Computed values

1. In2CS (R3m), (11-20) facet, 11.5 Å thick film: r2SCAN calculated minimum direct band gap 0.567 eV
2. CsCNS (Pnma), (100) facet, 7.9 Å thick film: HSE06@PBE calculated minimum direct band gap 5.096 eV
3. zinc-blende AlAs (F-43m), (110) surface, 12.0 Å film: HSE06@PBE calculated minimum direct band gap 2.283 eV [expt.: bulk AlAs (zincblende, F-43m): smallest direct gap 3.03 eV (300 K, excitonic gap, high impurity content, photoluminescence)]
4. beta-Sn3N4 (P63/m), (0001) surface, 8.6 Å film: HSE06 (remark: doubtful: the cell's symmetry or starting geometry may have kept it from a lower structure) calculated minimum direct band gap 1.022 eV [expt.: bulk Sn3N4 (γ, spinel, Fd-3m): band gap 1.6 eV (direct, approximate)]
5. B3SbAs2 (Imm2): PBEsol calculated minimum direct band gap 1.282 eV
6. KAgSb2S4 (C2), (100) surface, 6.8 Å film: r²SCANh calculated minimum direct band gap 2.444 eV
7. As2O3 (P21/c): HSE06@PBE calculated minimum direct band gap 4.612 eV [expt.: As2O3 (monoclinic, P21/c): band gap 4.0 eV]
8. PbSnO2 (P4mm), sheet, 2 layers: LDA calculated minimum direct band gap 1.275 eV
9. ordered GaSe0.5S0.5 (R3m), 2D sheet, 3L: LDA calculated minimum direct band gap 1.222 eV
10. CdInAlS4 (R3m), sheet, 1 layer: PBE+D3(BJ) calculated minimum direct band gap 1.086 eV
11. CdSiCl6 (R3): HSE06 calculated minimum direct band gap 5.117 eV
12. Zn3SSe2 (Cmc21): HSE06@PBE calculated minimum direct band gap 2.738 eV
13. Bi2Te3 (R-3m), sheet, 3 layers: LDA calculated minimum direct band gap 0.388 eV [expt.: bulk Bi2Te3 (R-3m): smallest direct gap 0.18 eV]
14. hexagonal Li3Sb (P63/mmc), (0001) surface, 12.5 Å film: PBE0@PBE calculated minimum direct band gap 2.667 eV [expt.: Li3Sb (Fm-3m): smallest direct gap 3.1 eV (film, optical)]
15. ordered Sn0.5Ge0.5Se (Pmc21), 2D sheet, 1-layer slab: HSE06@PBE calculated minimum direct band gap 1.585 eV
16. BiSbSeTe2 (R3m), sheet, 2 layers: HSE06@PBE calculated minimum direct band gap 0.730 eV
17. Mg2CaSb2 (P-3m1), (0001) facet, 22.7 Å thick film: HSE06@PBE calculated minimum direct band gap 2.257 eV
18. ZnLiPS4 (I-4), (100) facet, 14.3 Å thick film: HSE06@PBE calculated minimum direct band gap 3.893 eV
19. hexagonal GaTe (P63/mmc): PBE+D3(BJ) (remark: doubtful: the gap is so narrow that the bands may be crossed or inverted) calculated minimum direct band gap 0.546 eV [expt.: GaTe (P63/mmc): smallest direct gap 1.45 eV (film, optical transmission)]
20. Be2CaCS (P3m1), (11-20) facet, 5.1 Å thick film: PBE calculated minimum direct band gap 1.365 eV
21. 2H-SnS2, 2D sheet, 2L: r2SCAN calculated minimum direct band gap 2.054 eV [expt.: bulk SnS2 (P-3m1): smallest direct gap 2.88 eV (optical measurement)]
22. ordered Ge0.5Sn0.5S0.5Te0.5 (R3m), (11-20) facet, 4.2 Å thick film: LDA calculated minimum direct band gap 1.365 eV
23. SnSb2Te4 (R-3m), sheet, 2 layers: r²SCAN+rVV10 calculated minimum direct band gap 0.560 eV
24. GaN: LDA calculated minimum direct band gap 2.092 eV [expt.: band gap 3.4 eV (hexagonal)]
25. chalcopyrite MgSiN2: r2SCAN calculated minimum direct band gap 4.255 eV [expt.: MgSiN2 (Pna21): smallest direct gap 6.35 eV (film, optical transmittance)]
26. Cd2SnO4 (Pbam), (010) surface, 14.9 Å film: PBEsol calculated minimum direct band gap 0.540 eV
27. ordered Ge0.5Si0.5O2 (P21), (001) facet, 14.3 Å thick film: PBE0@PBE calculated minimum direct band gap 5.275 eV
28. ordered PbS0.5Se0.5 (P4/mmm), (110) facet, 12.0 Å thick film: HSEsol calculated minimum direct band gap 1.383 eV [expt.: bulk PbS0.5Se0.5 (alloy, Fm-3m): band gap 0.33 eV (300 K)]
29. RbKCl2 (P4/mmm), (110) surface, 12.5 Å film: PBEsol calculated minimum direct band gap 4.981 eV
30. rock-salt LiBr (Fm-3m): HSE06@PBE calculated minimum direct band gap 6.099 eV [expt.: band gap 7.6 eV]
31. chalcopyrite GaAgSe2, (110) facet, 4.2 Å thick film: r2SCAN calculated minimum direct band gap 2.715 eV [expt.: bulk GaAgSe2 (I-42d): band gap 1.7 eV (optical absorption edge)]
32. PbSi5C6 (P31m), (10-10) facet, 9.6 Å thick film: PBE calculated minimum direct band gap 1.897 eV